We ran hybrid DFT (HSE06) on cubic Pt3CaS4 (Pm-3n, #223) and found that its calculated minimum vertical gap between the valence and conduction bands is 0.44 eV.
We ran HSEsol on BaAl4C2N2 (P42/m) and found that its calculated minimum vertical gap between the valence and conduction bands is 1.75 eV, its D_calc is 4.39 g cm⁻³ and its energy above the convex hull of competing phases is 114 meV/atom.
When MgGa(BO3)(CO3) (R3) is calculated with hybrid DFT (HSE06), the calculated minimum vertical gap between the valence and conduction bands is 6.15 eV.
We ran hybrid DFT (HSE06) on cubic AlLiO2 (Ia-3d, #230) and found that its calculated minimum vertical gap between the valence and conduction bands is 6.08 eV.
When half-Heusler PtYSb is calculated with hybrid DFT (HSE06), the calculated minimum vertical gap between the valence and conduction bands is 0.79 eV. Experiment gives it a band gap of 0.16 eV (high-temperature resistivity).
We ran hybrid DFT (HSE06) on LiMgPdSn-type AlCoMnV and found that its calculated minimum vertical gap between the valence and conduction bands is 1.45 eV.
We ran hybrid DFT (HSE06) on monoclinic CrAlP2O2N4 (Cm, #8) and found that its calculated minimum vertical gap between the valence and conduction bands is 4.07 eV.
When InZrS3 (P-31m) is calculated with hybrid DFT (HSE06), the calculated minimum vertical gap between the valence and conduction bands is 0.90 eV.
We ran hybrid DFT (HSE06) on tetragonal In5AuTe8 (P-42m, #111) and found that its calculated minimum vertical gap between the valence and conduction bands is 0.93 eV. In experiments on In5AuTe8 (alloy, P-42c), the band gap is 0.77 eV (UV-vis absorption).
When tetragonal SnTiO4 (I41md, #109) is calculated with DFT (r2SCAN), the calculated minimum vertical gap between the valence and conduction bands is 2.20 eV.
We ran r²SCANh on triclinic Ti5Zr3Bi8O28 (P1, #1) and found that its calculated minimum vertical gap between the valence and conduction bands is 3.94 eV, its calculated band gap with SOC is 3.51 eV, its D_calc is 7.30 g cm⁻³ and its energy above the convex hull of competing phases is 29 meV/atom.
We ran hybrid DFT (HSE06) on LuNbO3 (P21) and found that its calculated minimum vertical gap between the valence and conduction bands is 2.23 eV and its calculated band gap with SOC is 2.18 eV.